First-principles data

According to LDA, Ag2 Ca1 La1 (No. 225) has a density of states within about 0.2 eV of the Fermi level of 0.716 states/eV per atom and a mean Fermi velocity of 4.443 10⁵ m/s. At the PET-MAD-S 1.6 (machine-learned potential) level, Ge1 Mo1 Si7 W3 (No. 99) (remark: without LO-TO splitting) shows a highest zone-center phonon of 449 cm-1. According to EAM (force field), TiCoAl (I4mm) (-1.5% uniaxial strain along [001], other dimensions held) (remark: doubtful: it relaxed to a cell whose proportions differ from the given one's by over 8%) has an energy relative to the unstrained cell of 1.328 meV/atom and a uniaxial stress, positive in tension of -2.002 GPa. According to r2SCAN, Al3 As4 In4 Sb3 (No. 160) has a shear modulus (Hill average) of 29.20 GPa, a Young's modulus (Hill average) of 74.53 GPa, an elastic constant C11 of 98.11 GPa, an elastic constant C12 of 35.52 GPa, an elastic constant C13 of 30.30 GPa and an elastic constant C33 of 111.3 GPa. At the PET-OMat-S (machine-learned potential) level, LaNiCuSi (P63mc) shows a bulk modulus of 94 GPa. According to r2SCAN, rhombohedral Al4C3 (No. 166) (under +5.4% shear between [0001] and [11-20]) has an energy relative to the unstrained cell of 12.09 meV/atom and a shear stress of 6.245 GPa. At the optB88-vdW level, O1 Pb1 (No. 194) (at the lattice parameters of BaO) shows a calculated band gap of 0.00 eV. As measured, unstrained O1 Pb1 (P4/nmm) has a band gap of 1.94 eV (300 K, optical absorption). According to PBEsol, HfWSe2Te2 (P-6m2) (on the lattice of VWSe2Te2) has a calculated band gap of 0.00 eV.